Computed values

Au3SbS3 in R3c
functional: r2SCAN+rVV10
magnetic moment per atom: 0.00 μB/atom

CoYC in P4_2/mmc
functional: PBEsol
calculated energy band gap: 0.00 eV
observed: band gap 0 eV (a metal, no gap)

zinc orthosilicate-III, NSP calculation
functional: r²SCAN
ΔHf: -2.25 eV/atom
observed: Zn2SiO4 (R-3): formation enthalpy -1636.7 kJ/mol (298 K)

IrAu3OF4 in P-1
functional: r2SCAN+rVV10
magnetic moment per atom: 0.00 μB/atom

RhCo2Si in P2_1/m
functional: r²SCAN
maximum magnetic moment on an individual atom: 2.10 Bohr magnetons
magnetic polarization J: 0.80 T
magnitude of the spin polarisation P at the Fermi energy: 57 %
energy by which FM order is favored over the best competing order: 5 meV per magnetic atom

Ge2Si3Se5 in P-1
functional: r2SCAN+rVV10
magnetic moment per atom: 0.00 μB/atom

(010) AuTh4As3 surface in Cmcm
functional: r2SCAN+rVV10
surface energy γ: 1.07 J/m2

Ir3La5Ba in P2_1/m
functional: r²SCAN
remark: the magnetic order is undecided
magnetic moment per atom: 0.00 μB/atom

Ti2CrPt in Fm-3m
functional: PBEsol
bulk modulus: 206 GPa

(101) Ca3GeS2 surface in Cmcm
functional: r²SCAN
surface energy γ: 0.50 J/m2

TiCrMnC in P4/mmm
functional: PBEsol
crystal density: 6.44 g/cc
energy above the convex hull of competing phases: 67 meV/atom
N(EF): 0.42 per eV per atom

TiSrBaF6 in P2_1
functional: r2SCAN+U
calculated direct band gap: 1.58 eV

Mo7Si3 in Cmmm
functional: r²SCAN
magnetic moment per atom: 0.00 μB/atom

Li5Ni6O9 in P1
functional: r2SCAN+U
bulk modulus: 149 GPa

(10-12) AlPt3O2 surface in P-3m1
functional: r²SCAN
surface energy γ: 1.61 J/m2

Ag3RhHfO5 in Pc
functional: r2SCAN+rVV10
magnetic moment per atom: 0.00 μB/atom

CdAuPtY in F-43m
functional: r2SCAN+rVV10
ΔHf: -0.79 eV/atom

BaAl2S4 (barium aluminum sulfide) in I422
functional: r²SCAN
bulk modulus: 36 GPa

Co4MnW3B4 in Pm, double counting: fixed, bands: r2scan, kelvin: 600
functional: r2SCAN+DMFT at 600 K with a fixed double counting, paramagnetic
gap in the paramagnetic DMFT spectral function: 0.0 eV
long-time μ_loc (DMFT): 1.24 Bohr magnetons
DMFT local moment μ_loc (instantaneous): 2.27 Bohr magnetons

Na11BiSn4O16 in P2
functional: r2SCAN+rVV10
volume: 12.1 Å³ per atom

Ti4YLa4N10 in I4mm
functional: r²SCAN
crystal density: 5.96 g/cc
energy above the convex hull of competing phases: 54 meV/atom
cohesive energy Ec: 6.24 eV/atom
N(EF): 0.18 per eV per atom

Co3B (tricobalt boride) in Cmcm
functional: r²SCAN
crystal density: 8.47 g/cc
energy above the convex hull of competing phases: 44 meV/atom
cohesive energy Ec: 5.19 eV/atom
N(EF): 0.80 per eV per atom
observed: Co3B (orthorhombic, Pnma): density 8.13 g/cm³

Zn3La2P4 in Pmc2_1
functional: r2SCAN+rVV10
magnetic moment per atom: 0.00 μB/atom

IrFe2MnB2 in I4_1md
functional: r²SCAN
shear modulus: 127 GPa
Young's modulus of elasticity: 321 GPa

Bi3O4 in C2/c
functional: r2SCAN+rVV10
magnetic moment per atom: 0.00 μB/atom

AgInO(AsO4) in P-1
functional: HSE06+D3
calculated energy band gap: 2.25 eV

BiInO3 (bismuth indate) in Pnma, NSP calculation
functional: r²SCAN
calculated direct band gap: 3.01 eV

La5As4H in I4/m
functional: r²SCAN
bulk modulus: 61 GPa

AlAu3O4 in Cmmm
functional: r²SCAN
ΔHf: -1.01 eV/atom

AlCa2F7 in Pnma
functional: r²SCAN
bulk modulus: 78 GPa

CoF2 (cobaltous fluoride) in P-31m
functional: HSE06
maximum magnetic moment on an individual atom: 2.67 Bohr magnetons
magnetic polarization J: 0.34 T
energy by which FM order is favored over the best competing order: -17 meV per magnetic atom
observed: CoF2 (P42/mnm): ordered moment 2.57 μB (for Co, at a low temperature)

FeB3 in P2_1/m
functional: r²SCAN
shear modulus: 230 GPa
Young's modulus of elasticity: 543 GPa